Computed values

When a substitutional N impurity at the O site (NO) (site 3 of 3) in MgLa2HfO6 (space group P21/c) (8.33% N doping) is calculated with SCAN+rVV10, the calculated largest energy gap near the Fermi level is 2.902 eV and the calculated HOMO-LUMO gap is 1.135 eV.
When the (100) surface plane of La3Si2C2 (space group I4/mmm) (film thickness 3.8 Å) is calculated with r²SCAN, the surface energy is 1.04 J/m².
We ran PBEsol on Ta10W (space group C2/m) and found that its lowest ω_opt(Γ) (< 0 if imaginary) is 92.94 cm-1.
We ran HSE03 on the (001) surface plane of TaAl (space group I41/amd) (film thickness 10.7 Å) (remark: doubtful: it includes the strain energy of another functional's geometry) and found that its surface energy is 1.93 J/m².
When a neutral Ge vacancy (VGe) (site 8 of 10) in Ge10SiC (space group Cm) (36-atom simulation cell, with respect to the elemental phases) is calculated with r²SCAN, the E_form is 1.92 eV.
When Li substituting for Ag in AgAl6 (space group R-3m) (1 in 4) is calculated with r²SCAN, the density of electronic states g(E) within roughly 0.4 eV on either side of the Fermi level is 0.319 states/eV per atom.
We ran PBEsol on the (110) surface plane of TiNi3Zn2 (space group P4/mmm) (film thickness 5.8 Å) and found that its calculated bandgap is 0.00 eV.
When the (110) surface plane of cubic ZnO2 (film thickness 3.4 Å) is calculated with PBEsol, the valence band maximum below the vacuum level is 6.09 eV.
When a sheet of LuSbI6 (space group C2) (layer count 2) is calculated with HSE06+D3, the calculated bandgap is 3.31 eV.
We ran MS-PBEl on YIrSi3 (space group I4mm) (remark: doubtful: it includes the strain energy of another functional's geometry) and found that its formation energy per atom is -0.73 eV/atom.
We ran vdW-DF-cx on a substitutional Na impurity at the Mg site (NaMg) in alpha-Mg2C3 (site fraction 1/16) (remark: doubtful: the moment doesn't fit the electron count, so bands are partly filled on this k-mesh) and found that its calculated largest energy gap near the Fermi level is 1.474 eV and its calculated HOMO-LUMO gap is 0.000 eV.
When the (010) surface plane of Mg2Cd2HgS5 (space group Cm) (film thickness 8.2 Å) is calculated with HSE06, the calculated bandgap is 2.99 eV.
When the (001) surface plane of Nb2W (space group I4/mmm) (film thickness 19.4 Å) is calculated with LDA, the density of electronic states g(E) within roughly 0.2 eV on either side of the Fermi level is 1.072 states/eV per atom.
We ran r²SCANh on CsKOs2F12 (space group R-3m) and found that its strong-absorption edge at α = 10 × 10⁴ cm⁻¹ is 5.768 eV, its reflectance (589 nm) is 5.383 %, its refractive index at a wavelength of 589 nm is 1.604, its extinction coefficient κ (λ = 589 nm) is 0.000, its refractive index at a wavelength of 193 nm is 1.370 and its extinction coefficient κ (λ = 193 nm) is 1.544.
We ran r²SCAN+rVV10 on a sheet of CaMgP2Se6 (space group R3) (3 layers) and found that its hole effective mass mh* harmonically averaged over directions is 0.818 m0.
When PbSnO3 (space group R-3c) is calculated with PBEsol, the atomic volume is 13.5 Å^3/atom. As measured, PbSnO3 (Fd-3m) has a volume of 15.39 Å³/atom (diffraction).